First-principles data

[HSE] Cs3Ag2I (#123), +3% strain applied along the [100] axis: cell length c = 13.79 Å, calculated density = 4.114 g/cm^3, average nearest-neighbor distance = 3.995 Å, minimum first-shell coordination distance d_min of Ag = 3.980 Å, largest Ag–ligand distance in the first coordination shell = 4.741 Å, strain averaged over the two transverse directions = -0.567 %
[TPSS] Ca2Rh3Pt (#166), P = 2.5 GPa: computed band gap E_g = 0.0 eV
[r²SCAN] HfMnC (P-62m): ΔE_f = -0.3 eV atom⁻¹
[PET-OMat-S (machine-learned potential)] TiSb (#198): ΔE_f = -0.5 eV atom⁻¹ [observed: TiSb (P63/mmc): formation enthalpy = -127 kJ/mol, or -0.656 eV per atom (give or take 0.025, at 298 K, by direct synthesis calorimetry)]